Calculated properties

tetragonal CrRhPd6 (P4/mmm), biaxial ε_∥ = -2%, (110) plane / DFT-r2SCAN (remark: doubtful) / cell volume per atom 14.5 Å³/atom
Ta2CrRu (Fm-3m) / SevenNet-l3i5 (machine-learned potential) / cell volume per atom 15.5 Å³/atom
rhombohedral La2Rh3Al (R-3m) / WC / cell volume per atom 18.8 Å³/atom
tetragonal Al5As4Sb (I-4) / PET-MAD-S 1.6 (machine-learned potential) / cell volume per atom 24.1 Å³/atom
CrFe5Al2 (I4/mmm), -2.4% uniaxial strain along [001] / DFT (LDA) / cell volume per atom 10.6 Å³/atom
tetragonal GeS2 (germanium disulphide) (I-42d), biaxial ε_∥ = +1%, (100) plane / DFT-r2SCAN / cell volume per atom 24.6 Å³/atom [observed: unstrained GeS2 (I-42d): volume 22.88 Å³/atom (diffraction)]
monoclinic Co4Pt5Ni (P2/m) / PET-OMat-S (machine-learned potential) / cell volume per atom 13.4 Å³/atom
monoclinic C6H6S6 (P21/c) / r2SCAN+D3(BJ) / cell volume per atom 13.3 Å³/atom [observed: volume 14.51 Å³/atom (293 K, diffraction)]